Computed values

PBEsol gives ZnSrSi₂N₄ [I4̄] a single-crystal elastic constant C13 of 126.0 GPa, a single-crystal elastic constant C33 of 144.0 GPa, a single-crystal elastic constant C44 of 91.06 GPa, a Poisson's ratio (Voigt–Reuss–Hill average) of 0.307, a longitudinal wave velocity of the polycrystalline aggregate of 7.092 km s⁻¹ and an isotropic aggregate VS of 3.740 km s⁻¹. PET-OMAD-S (machine-learned potential) gives Mg₂BaP₂ [Fddd] (remark: without LO-TO splitting) a highest-frequency Γ mode without LO–TO splitting of 379 cm-1. HSE06 predicts that Au₃WMg₂ [P4/mmm] has a theoretical Eg of 0.0 eV. Experimentally, unstrained SiO2 (P3121) has a volume of 12.58 Å³/atom (diffraction). PET-OMAD-S (machine-learned potential) gives SiO2 [P21/c] (-2.4% biaxial strain in the (001) plane) an atomic volume of 14 Å^3/atom. BEEF-vdW predicts that Ta3WAs4 [C2] has a DOS within ~0.2 eV of EF of 0.443 states/eV per atom. SevenNet-l3i5 (machine-learned potential) predicts that GaAl₃S₃Se₃ [R3] has a lowest optical phonon frequency at Γ (imaginary shown as negative) of 91.05 cm-1. r2SCAN gives AlMoB₄ [P6/mmm] (-2.4% [11̄00] uniaxial strain) (remark: without LO-TO splitting) a highest-frequency Γ mode without LO–TO splitting of 960 cm-1. LDA predicts that 3R-MoS₂ (-2% [11̄00] uniaxial strain) has a lowest optical phonon frequency at Γ (imaginary shown as negative) of 295.3 cm-1. PBEsol gives HfAl₂MgO₆ [R3] a B0 of 187 GPa. r²SCAN+SOC predicts that Ga₂Co₂LaB [P4/mmm] has a DOS within ~0.2 eV of EF of 0.406 states/eV per atom, a maximum local spin moment of 0.909 Bohr magnetons and a maximum on-site orbital magnetic moment (absolute value) of 0.027 Bohr magnetons. PBEsol predicts that Mg₂Hg₂Se₃Te [P4̄m2] (under biaxial strain of +1.6% in the (100) plane, other dimensions fixed) (remark: doubtful: differences from other cells or methods may come from unequal k-meshes, smearings or other settings; without LO-TO splitting) has a highest-frequency Γ mode without LO–TO splitting of 278 cm-1. PET-OMAD-S (machine-learned potential) gives SnCd₄S₅ [I4/mmm] a B0 of 72 GPa. PBEsol gives Al₃CuNbTi [R3m] a B0 of 145 GPa. r2SCAN predicts that BeCd₂MgSe₄ [Pm] has a lowest optical phonon frequency at Γ (imaginary shown as negative) of 31.75 cm-1, an average electronic part of the relative permittivity of 5.592 and a polarization-averaged long-wavelength refractive index of 2.365. MS-B86bl predicts that AlSnO3 [P-31m] has a hole effective mass (harmonic mean over directions) of 0.490 m_0. PBEsol predicts that Ni₂Ir₃Co₃Si₄ [I4̄2m] has a theoretical Eg of 0.0 eV. r2SCAN gives WV₄Zr [F4̄3m] (lattice parameters set to TiV₄W values) a DOS within ~0.2 eV of EF of 1.306 states/eV per atom, an intraband plasma frequency ωp (isotropic average) of 2.975 eV and a mean ρ0 × λ over crystal directions of 10.88 10⁻¹⁶ Ω m². r2SCAN predicts that MgTiRu2 [P4/mmm] has a formation energy from the elements of -0.4 eV per atom. LDA predicts that Zr₄SbC₂As [P6̄m2] (remark: doubtful: the average over energy may be far from the value at the Fermi level itself, and can even change the other way) has a DOS within ~0.2 eV of EF of 0.466 states/eV per atom. PET-MAD-S 1.6 (machine-learned potential) gives RuCuZn [P4/nmm] (on the lattice of RuCuAl) a lowest optical phonon frequency at Γ (imaginary shown as negative) of 110.9 cm-1. PET-OMat-S (machine-learned potential) predicts that Al₂Cu₃Ag [P3m1] has a single-crystal elastic constant C44 of 15.18 GPa, a Poisson's ratio (Voigt–Reuss–Hill average) of 0.419, a longitudinal wave velocity of the polycrystalline aggregate of 4.424 km s⁻¹, an isotropic aggregate VS of 1.651 km s⁻¹ and a Debye temperature ΘD from the average sound velocity of 230.9 K. PBEsol gives Mn2Fe2InGa3 [Fmmm] (remark: not the ground state) a B0 of 141 GPa. optB88-vdW gives RhZr₂Mg [P4mm] (+1% [110] uniaxial strain) a DOS within ~0.2 eV of EF of 0.514 states/eV per atom, an average electron speed at the Fermi level of 3.966 10⁵ m/s, a strain energy of 0.704 meV atom⁻¹ and a stress along the uniaxial loading direction (positive for tension) of 1.169 GPa. SOGGA gives Sr₂H₃Br [P3̄m1] a single-crystal elastic constant C13 of 18.54 GPa, a single-crystal elastic constant C33 of 67.29 GPa, a single-crystal elastic constant C44 of 26.78 GPa, a Poisson's ratio (Voigt–Reuss–Hill average) of 0.234, a longitudinal wave velocity of the polycrystalline aggregate of 4.210 km s⁻¹ and an isotropic aggregate VS of 2.482 km s⁻¹.